crystal; symmetry; case; functional; remark; result; measured
hexagonal tungstic oxide; P6/mmm, #191; +2% (11-20) biaxial strain, out-of-plane dimension fixed; MS-PBEl; -; calculated bandgap energy 0.70 eV; WO3 (hexagonal, P6/mmm): optical gap 3.17 eV (nanostructure, hydrothermal nanosheet film grown with 20% ethanol, UV-Vis Tauc plot)
Zn₃SnO; Pm-3m, #221; -; OFR2; -; average volume per atom 15.5 A^3/atom; -
TiAlCo₂; P4/mmm, #123; -; LAK; doubtful: it includes the strain energy of another functional's geometry; ΔEf -0.43 eV per atom; TiAlCo2 (Fm-3m): formation enthalpy -220 kJ/mol (powder, 298 K, high-temperature direct synthesis calorimetry)
In2PAs; R-3m; -; GFN1-xTB (tight binding); -; lowest zone-center optical phonon frequency (negative if imaginary) 23.93 cm^-1; -
In₇GaAs₅Sb₃; R3m, #160; -; r²SCAN+rVV10+SOC; -; calculated bandgap energy 0.00 eV; -
ZrAgGe; P4/nmm, #129; -; BLYP; -; average volume per atom 19.8 A^3/atom; -
C₁₄H₁₄Cl₂N₂OZn; P-1, #2; pressure: 1 GPa; r²SCAN+D3(BJ); -; average volume per atom 9.9 A^3/atom; C14H14Cl2N2OZn (P-1) at ambient pressure: volume 11.29 Å³/atom (293 K, diffraction)
vanadium(III) fluoride (VF₃); Pm-3m, #221; -; PBEsol; -; average volume per atom 14.1 A^3/atom; VF3 (R-3c): volume 12.95 Å³/atom (diffraction)